C10H16N4O4 (P21/c) / PET-OMat-S+D3(BJ) (machine-learned potential) (remark: without LO-TO splitting) / ω_max(Γ): 3128 cm-1
FeCoSn (P63/mmc) / r2SCAN meta-GGA / magnetization M: 1.3 μ_B/atom; vs expt.: saturation moment per atom = 0.8567 μB (polycrystal, 5 K, SQUID magnetometry)
Hg₄P₆N₁₂S (I4̄3m) / GW (G₀W₀@r2SCAN) / calculated direct band gap: 3.451 eV
NiB₄ (R3̄m) / HSE06 hybrid DFT / bulk modulus B_0: 264 GPa
Zn4AlGaO7 (P63/mmc), +1.5% biaxial strain in the (0001) plane / r2SCAN meta-GGA / E(ε) − E(0): 4.590 meV/atom / mean in-plane stress σ_∥ (positive = tensile): 4.597 GPa
SnSTe (P3m1) / r2SCAN+rVV10 / density of states within about 0.2 eV of the Fermi energy: 0.229 states/eV per atom / average electron speed at the Fermi level: 3.253 10⁵ m/s / relative energy vs. the P2/m polymorph: 48.64 meV/atom
Mn2Zn2N (P4/mmm) / DFT (PBEsol) / formation enthalpy: 0.3 eV per atom
ZrPo (P63/mmc), +0.5% uniaxial strain along [1-100] / PBEsol+SOC (remark: doubtful) / average electron speed at the Fermi level: 3.419 10⁵ m/s